copper(I) selenide (space group Cmcm) | SevenNet-l3i5 (machine-learned potential) | formation energy -0.04 eV/atom; vs experimental value: Cu2Se (P21/c): formation enthalpy -65.7 kJ/mol (powder, 298.15 K, EMF)
zinc-blende CdSe (space group F-43m), +1.5% biaxial strain in the (111) plane, other dimensions held | PBE | theoretical band gap 0.50 eV; vs experimental value: unstrained CdSe (zincblende, F-43m): band gap 1.7 eV (300 K)
Fe3 Y1 (space group R-3m), -1.6% biaxial strain in the (0001) plane | PBE | density of states within about 0.4 eV of the Fermi level 1.021 states/eV per atom | spin polarisation near the Fermi level -15.86 % | largest spin moment on one atom 2.193 μB | energy relative to the unstrained cell 4.924 meV/atom | mean in-plane stress, positive in tension -3.227 GPa; vs experimental value: unstrained Fe3 Y1 (R-3m): ordered moment 1.77 μB (polycrystal, for Fe, 2 K, mean over Fe sites)
ordered Na0.5Li0.5NbO3 (space group R3) | optB88-vdW | mean electron effective mass 1.58 m_e
ordered TiTa0.5Nb0.5SiGe (space group Pmm2), +1% biaxial strain in the (010) plane | PBE | longest distance from Ti to its first shell of neighbours 3.072 Å | strain normal to the (010) plane -0.766 %
C2 Hg1 Ni1 O6 (space group R-3) | PBE+U | volume 11.0 Å³/atom
nickel, no spin | PBE (remark: doubtful: it includes the strain energy of another functional's geometry) | energy relative to the ferromagnetic start 60.30 meV per Ni atom
Hf1 S4 V1 (space group P-3m1) | PBE | density of states within about 0.4 eV of the Fermi level 0.395 states/eV per atom | spin polarisation near the Fermi level 70.74 % | largest spin moment on one atom 1.079 μB